hexagonal indium antimonide (P63/mmc, #194)
functional: r²SCAN
volume: 28.6 Å^3/atom
observed: InSb (F-43m): volume 34.12 Å³/atom (diffraction)

V2S3O9 (P1)
functional: PBE+U
unit-cell edge length a: 7.422 Å
lattice parameter b: 8.021 Å
cell parameter along the c axis: 8.023 Å

MgPd2Ga (Fm-3m)
functional: MS1
electronic density of states near the Fermi level (within about 0.2 eV): 0.390 states/eV per atom
Fermi velocity averaged over the Fermi surface: 8.728 10⁵ m/s

orthorhombic CuHg2GaSe4 (Ama2, #40)
functional: r²SCAN
volumetric mass density: 6.950 g/cm³
mean nearest-neighbour distance: 2.484 Å
unit-cell edge length a: 8.332 Å
lattice parameter b: 8.421 Å
cell parameter along the c axis: 11.58 Å

cubic Ca3GeO5 (P-43m, #215), -0.5% biaxial strain in the (001) plane
functional: vdW-DF2
elastic strain energy: 0.205 meV/atom
average of the two in-plane principal stresses (tension taken as positive): -0.400 GPa

hexagonal MnZn2Al6 (P-62c, #190)
functional: PBEsol+SOC
total magnetic moment per atom: 0.14 Bohr magnetons per atom

orthorhombic Pd2AuSn (Pmmm, #47)
functional: DFT-LDA
electronic density of states near the Fermi level (within about 0.4 eV): 0.518 states/eV per atom

tetragonal SnHfSe4 (P-42c, #112)
functional: r²SCAN
absorption edge at α = 10 μm⁻¹: 2.226 eV
reflectance (589 nm): 25.76 %
real part of the complex refractive index at 589 nm: 3.022
optical constant k at λ = 589 nm: 0.326
real part of the complex refractive index at 193 nm: 1.682
optical constant k at λ = 193 nm: 1.718

orthorhombic CdSn2S3 (Cmcm, #63)
functional: HSE
remark: doubtful: it includes the strain energy of another functional's geometry
enthalpy of formation: -0.41 eV/atom

orthorhombic Rh5Cu2 (Immm, #71), on the lattice of Co5Cu2
functional: r²SCAN
mean nearest-neighbour distance: 2.454 Å
mean distance between the rhodium site and the 12 closest atoms: 2.497 Å

tetragonal Mg4Ta2Pd3Ir3 (P4/mmm, #123)
functional: PET-OMat-S (machine-learned potential)
lowest optical phonon frequency at Γ (imaginary shown as negative): 74.74 cm^-1

monoclinic TaNbAsSb (Cm, #8)
functional: PET-MAD-S 1.6 (machine-learned potential)
enthalpy of formation: -0.38 eV/atom

Ga2BPAs2 (Imm2), +1% biaxial strain in the (001) plane
functional: HSE
longest center-to-vertex distance in the B coordination polyhedron: 2.141 Å
lattice strain Δd/d_0 of the (001) planes: -0.688 %

orthorhombic YCuO3 (Pbcm, #57)
functional: GGA-PBEsol
theoretical direct band gap: 1.163 eV

La2InTe (Pmmm)
functional: GGA-PBEsol
volume: 33.1 Å^3/atom

tetragonal MoRh4 (I4/mmm, #139)
functional: GGA-PBEsol
enthalpy of formation: -0.09 eV/atom